Calculated properties

We ran DFT (PBEsol) on HfTa2Nb3C6 in No. 99 (remark: without LO-TO splitting) and found that its highest-frequency Γ mode without LO–TO splitting is 651 1/cm.

When YAuAgAl in No. 216 is calculated with DFT (PBEsol) (remark: without LO-TO splitting), the highest-frequency Γ mode without LO–TO splitting is 201 1/cm.

When In3BP3Sb in No. 38 is calculated with DFT (PBEsol) (remark: without LO-TO splitting), the highest-frequency Γ mode without LO–TO splitting is 596 1/cm.

When SiTe in No. 36 is calculated with r2SCAN+D3(BJ) (remark: without LO-TO splitting), the highest-frequency Γ mode without LO–TO splitting is 509 1/cm.

We ran DFT (PBEsol) on CdAlAsSe in No. 160 (constrained to the ZnAlAsSe lattice) (remark: without LO-TO splitting) and found that its highest-frequency Γ mode without LO–TO splitting is 394 1/cm.

When Ru2RhAg in No. 47 is calculated with DFT (PBEsol) (remark: without LO-TO splitting), the highest-frequency Γ mode without LO–TO splitting is 217 1/cm.

When Mg2GeO4 in Imma (+1% uniaxial strain along [001]) is calculated with PET-OMat-S (machine-learned potential) (remark: without LO-TO splitting), the highest-frequency Γ mode without LO–TO splitting is 749 1/cm. Experimentally, unstrained Mg2GeO4 (Fd-3m) has a highest zone-centre phonon of 777 cm⁻¹ (powder, Raman).

When CsRbK2Se2 in No. 99 is calculated with r2SCAN+D3(BJ) (remark: without LO-TO splitting), the highest-frequency Γ mode without LO–TO splitting is 156 1/cm.

We ran MACE-MPA-0 (machine-learned potential) on Ru3Zn in No. 123 (constrained to the Co3Zn lattice) (remark: without LO-TO splitting) and found that its highest-frequency Γ mode without LO–TO splitting is 368 1/cm.

We ran hybrid DFT (HSE06) on Mg5CdS2Se2Te2 in P1 (on the lattice of Mg5ZnS2Se2Te2) (remark: without LO-TO splitting) and found that its highest-frequency Γ mode without LO–TO splitting is 355 1/cm.

When Ta5Pd in Cmmm is calculated with HSE03 (remark: without LO-TO splitting), the highest-frequency Γ mode without LO–TO splitting is 182 1/cm.

When MgCd2S2Se in No. 119 ((001) in-plane biaxial strain of +0.8%) is calculated with DFT (PBEsol) (remark: without LO-TO splitting), the highest-frequency Γ mode without LO–TO splitting is 336 1/cm.

When Ti2AlC in No. 166 ((11-20) in-plane biaxial strain of -1.5%) is calculated with hybrid DFT (HSE06) (remark: without LO-TO splitting), the highest-frequency Γ mode without LO–TO splitting is 700 1/cm.

When Fe2NiSn in No. 216 is calculated with DFT (PBEsol) (remark: without LO-TO splitting), the highest-frequency Γ mode without LO–TO splitting is 247 1/cm.

We ran PET-OMAD-S (machine-learned potential) on Ca4Zn in No. 87 (constrained to the Sr4Zn lattice) (remark: without LO-TO splitting) and found that its highest-frequency Γ mode without LO–TO splitting is 118 1/cm.

When Cd2Zn3S3Te2 in No. 160 is calculated with DFT (PBEsol) (remark: without LO-TO splitting), the highest-frequency Γ mode without LO–TO splitting is 322 1/cm.

We ran DFT (r2SCAN) on V2Sn in No. 139 (external pressure of 6 GPa) (remark: without LO-TO splitting) and found that its highest-frequency Γ mode without LO–TO splitting is 286 1/cm.

We ran hybrid DFT (HSE06) on La3Au3SbAs2H3 in No. 146 (remark: without LO-TO splitting) and found that its highest-frequency Γ mode without LO–TO splitting is 1314 1/cm.

We ran DFT (r2SCAN) on Ni2CuGa in No. 123 (shear strain of +6.75% between the [110] and [001] directions) (remark: without LO-TO splitting) and found that its highest-frequency Γ mode without LO–TO splitting is 299 1/cm.

When Sc5Co4Pt in No. 123 is calculated with PET-OMat-S (machine-learned potential) (remark: without LO-TO splitting), the highest-frequency Γ mode without LO–TO splitting is 305 1/cm.

When Cd5S3Se2 in No. 119 is calculated with DFT (PBEsol) (remark: without LO-TO splitting), the highest-frequency Γ mode without LO–TO splitting is 278 1/cm.

We ran DFT (r2SCAN) on LaMo2Si2C in P4/mmm (+2.4% uniaxial strain along [110], other dimensions held) (remark: without LO-TO splitting) and found that its highest-frequency Γ mode without LO–TO splitting is 473 1/cm.

We ran hybrid DFT (HSE06) on tetragonal copper nitroprusside (FeCuC5N6O) ((001) in-plane biaxial strain of +1.2%) (remark: without LO-TO splitting) and found that its highest-frequency Γ mode without LO–TO splitting is 2313 1/cm.

When NbRuCo2 in No. 123 (shear strain of +3% between the [001] and [110] directions) is calculated with PET-MAD-S 1.6 (machine-learned potential) (remark: without LO-TO splitting), the highest-frequency Γ mode without LO–TO splitting is 258 1/cm.